DFT results

DFT-PBE run on orthorhombic Ni₆PtFe in Cmcm, (010) plane strained biaxially by -0.75% finished: net magnetic moment = 0.9 μB per atom
RPBE run on YFe2 in Fd-3m, on the lattice of ZrFe2 finished: net magnetic moment = 0.9 μB per atom [experiment: unstrained YFe2 (Fd-3m): net moment = 0.967 μB/atom (at 4.2 K)]
DFT-PBE run on CrNb2N3 in I4/mmm (remark: not the ground state) finished: net magnetic moment = 0.5 μB per atom
DFT-r2SCAN run on orthorhombic VAgRbO₃ in Cmcm finished: net magnetic moment = 0.2 μB per atom
DFT (LDA) run on trigonal VMnAs₂ in P3̄m1 finished: net magnetic moment = 0.6 μB per atom
DFT-HSE06 run on monoclinic MnMgSeTe in Pm, ε_[001] = +2%, uniaxial finished: net magnetic moment = 0.0 μB per atom
DFT-PBE run on trigonal SnMnNSb in P3m1 finished: net magnetic moment = 0.7 μB per atom
DFT-r2SCAN run on orthorhombic chromium arsenate (CrAsO₄) in Pnma finished: net magnetic moment = 0.5 μB per atom
DFT-PBEsol run on MnPTe₃, freestanding sheet finished: net magnetic moment = 0.3 μB per atom
DFT-PBEsol run on rhombohedral Co₃RuSi₄ in R3 finished: net magnetic moment = 0.0 μB per atom
LAK run on H12CrN4Cl2I in C2/m finished: net magnetic moment = 0.1 μB per atom
AM05 run on cubic FeTiSr₂O₆ in Fm3̄m, same cell size and shape as Sr₂RuFeO₆ finished: net magnetic moment = 0.2 μB per atom